Simulation summary

| formula | space group | case | functional | remark | result | measured |
|---|---|---|---|---|---|---|
| CsNaHgTe₂ | I4̄m2 | (100)-oriented surface, thickness t = 11.9 Å | HSE06 | - | ionization energy 4.66 eV | - |
| GaAl4N2P3 | I-4m2 | (100) surface, 7.2 Å film | HSE06 | doubtful: it includes the strain energy of another functional's geometry | surface energy 0.85 J/m2 | - |
| TmPtP | P6̄m2 | neutral phosphorus-on-platinum antisite, periodic cell with 24 atoms | PBEsol | - | density of states within about 0.4 eV of the Fermi level 2.476 states/eV per atom; spin polarisation near the Fermi level -80.78 %; net spin moment of the cell 11.73 μB; largest spin moment on one atom 1.422 μB | - |
| palladium ditelluride (PdTe₂) | Pnma | neutral carbon interstitial, Te-rich limit, 24-atom supercell | r²SCAN+SOC | doubtful: it includes the strain energy of another functional's geometry | defect formation energy 3.77 eV | - |
| V5Ge | Cmmm | (010) surface, 12.2 Å film | HSEsol+SOC | doubtful: it includes the strain energy of another functional's geometry | surface energy 3.48 J/m2 | - |
| NaLa₂TaO₆ | R3 | neutral sodium-on-lanthanum antisite (site 1 of 2), periodic cell with 30 atoms | r2SCAN | doubtful: the cell, or its vacuum, may be too small for this result | largest spin moment on one atom 0.670 μB | - |
| NaBaHgBi | F4̄3m | neutral sodium-on-mercury antisite, periodic cell with 32 atoms | r2SCAN | - | mean outward shift of the defect site's first shell of neighbours 0.097 Å; largest shift of a host atom 0.119 Å | - |
| Cu2CrSe4 | P-42m | sheet, 2 layers | HSE06 | - | electron affinity 4.53 eV | - |
| Sc5HfN6 | C2/m | Mo substituting for Sc (site 1 of 3), 1 in 15 | PET-OMat-S (machine-learned potential) | - | substitution energy 3.16 eV | - |
| La₅NS₄ | C2/m | zirconium-on-lanthanum substitution (site 2 of 3), substituted fraction x = 1/15 | r2SCAN | - | density of states within about 0.4 eV of the Fermi level 0.460 states/eV per atom | - |
| Hg₂SiTe₄ | I4̄2m | (101)-oriented surface, thickness t = 5.6 Å | TM | doubtful: it includes the strain energy of another functional's geometry | surface energy 0.15 J/m2 | - |
| Hg₄S₂SeTe | Pmm2 | chlorine-on-selenium substitution, substituted fraction x = 1/4 | r2SCAN | - | lattice constant a 4.372 Å; lattice constant b 8.692 Å; lattice constant c 6.205 Å; mean distance from the doped site to its 4 nearest neighbours 2.923 Å; change in volume per atom 1.248 % | - |
| CoAl₄ | I4/mmm | - | HSE06 | - | density of states within about 0.4 eV of the Fermi level 0.292 states/eV per atom | - |
| TaWMo14 | P4/mmm | Nb substituting for Mo (site 3 of 5), 1 in 28 | HISS | - | density of states within about 0.4 eV of the Fermi level 0.362 states/eV per atom | - |
| copper aluminum oxide (CuAlO₂) | Cmcm | - | PBEsol | doubtful: two programs disagree under PBEsol | hole mass (harmonic mean over directions) 4.763 m_e | CuAlO2 (delafossite 3R, R-3m): hole mass = 0.9 m_e (single crystal, in the basal plane, 300 K, ARPES) |
| La5Ag4Al | P4/mmm | (110) surface, 10.6 Å film | r²SCAN+SOC | - | density of states within about 0.2 eV of the Fermi level 0.941 states/eV per atom | - |
| LaY₄Al₂ | - | (112̄0) surface slab, roughly 8 angstroms thick, using the ordered phase's crystallographic axes, outermost aluminum atoms replaced by gallium | HSE06 | - | computed band gap 0.00 eV | - |
| MgTiZn₂ | Fm3̄m | (110)-oriented surface, thickness t = 11.1 Å | HSE12 | - | density of states within about 0.2 eV of the Fermi level 0.332 states/eV per atom | - |
| Hf₂TiTe₆ | P3̄m1 | neutral tellurium vacancy (site 2 of 3), relative to the pure elements, supercell of 36 atoms | rVV10 | - | defect formation energy 2.35 eV | - |
| Ni₃Cu₃S₈ | R3̄m | neutral nickel vacancy, periodic cell with 28 atoms | PBEsol+DMFT | - | largest lasting moment of a d shell in the paramagnet 0.162 μB; largest instantaneous moment of a d shell 1.135 μB | - |
| LaIr2GeP | Cmme | Pb substituting for Ge, 1 in 6 | r2SCAN | - | substitution energy 1.82 eV | - |
| NbW2MoCo8 | P-4m2 | neutral Co vacancy (site 1 of 2), 24-atom cell | BEEF-vdW | - | density of states within about 0.4 eV of the Fermi level 1.555 states/eV per atom; spin polarisation near the Fermi level -18.89 %; net spin moment of the cell 16.36 μB; largest spin moment on one atom 1.283 μB | - |
| cubic inverse perovskite Ba₃SnN | - | indium-on-tin substitution, substituted fraction x = 1/8 | optB86b-vdW | - | density of states within about 0.4 eV of the Fermi level 1.154 states/eV per atom | - |
| Fe6Ge2P | P-62m | - | PBEsol | - | computed band gap 0.00 eV | - |